Calculated properties

Bi1 Cs2 H2 Tl1 in Imm2
functional: r²SCAN
V/N: 32.6 A^3/atom

Hf3ZrHg5 in I4mm
functional: r²SCAN+rVV10
V/N: 20.6 A^3/atom

B1 Ni6 Si2 in P-62m
functional: PBE
V/N: 10.3 A^3/atom
experiment: volume = 10.38 Å³/atom (diffraction)

Na2AuSn3 in P63/mmc
functional: PBEsol
V/N: 25.2 A^3/atom

Al1 Re1 Si1 in Cmcm
functional: r²SCAN
V/N: 13.4 A^3/atom

Hg2 Mo2 O7 in P-1
functional: r²SCAN
V/N: 16.8 A^3/atom

Cl1 I1 Zn1 in P31
functional: r²SCAN+rVV10
V/N: 31.1 A^3/atom

Ag1 O3 P1 in P21/c
functional: r²SCAN+rVV10
V/N: 12.9 A^3/atom
experiment: volume = 13.11 Å³/atom (diffraction)

O4 Sc1 W1 in Cmmm
functional: r²SCAN+U
V/N: 11.7 A^3/atom

Mg1 N3 Zr2 in C2/c
functional: r²SCAN
V/N: 11.6 A^3/atom

Al1 Be1 F6 Li1 in P1
functional: r²SCAN
V/N: 12.4 A^3/atom

F6 Hg1 Zr1 in R-3
functional: r²SCAN
V/N: 16.4 A^3/atom

RbSn2F5 in Imm2
functional: r²SCAN+rVV10
V/N: 17.7 A^3/atom

B1 Be1 Li1 O3 in P-1
functional: r²SCAN
V/N: 8.4 A^3/atom
experiment: volume = 8.54 Å³/atom (293 K, diffraction)

Ta1 W1 in Pm-3m
functional: r²SCAN
V/N: 16.8 A^3/atom

Ga3 Si6 Tc5 Zn1 in P1
functional: r²SCAN
V/N: 13.3 A^3/atom

Cl1 S1 Tl3 in C2/m
functional: vdW-DF3-opt2
V/N: 30.4 A^3/atom

HgZnGeSe4 in P-42c
functional: r²SCAN+rVV10
V/N: 25.4 A^3/atom

I2O5 in C2
functional: PBEsol
V/N: 14.7 A^3/atom

F9 Pb3 Rb2 Tl1 in P31m
functional: PBEsol
V/N: 19.3 A^3/atom

K1 Lu1 S2 in R-3m
functional: HSE06+D3
V/N: 23.7 A^3/atom
experiment: volume = 24.61 Å³/atom (301 K, diffraction)

Br6 Pb4 Te1 in Imm2
functional: r²SCAN+rVV10
V/N: 30.7 A^3/atom

ordered PtGa0.5Al1.5 in Immm
functional: r²SCAN+rVV10
V/N: 17.1 A^3/atom

DyWB4 in Pbam
functional: r²SCAN
V/N: 10.6 A^3/atom

Ca1 Cl3 Ga1 in R-3
functional: vdW-DF3-opt2
V/N: 28.8 A^3/atom

spinel HgCr2O4
functional: r²SCAN+U
V/N: 11.8 A^3/atom
experiment: volume = 11.53 Å³/atom (293 K, diffraction)

Mo1 P4 V3 in P-6m2
functional: r²SCAN
V/N: 13.8 A^3/atom

Au1 Bi1 Cs2 in Cmcm
functional: r²SCAN+rVV10
V/N: 42.4 A^3/atom

LiCaFeSb2 in P21/c
functional: r²SCAN
V/N: 25.4 A^3/atom

MgZr in P4/mmm
functional: r²SCAN
V/N: 22.4 A^3/atom

O7 Sb2 Si2 in P-3m1
functional: r²SCAN+rVV10
V/N: 17.3 A^3/atom

K2 Se4 W1 in Pnma
functional: r²SCAN+rVV10
V/N: 30.8 A^3/atom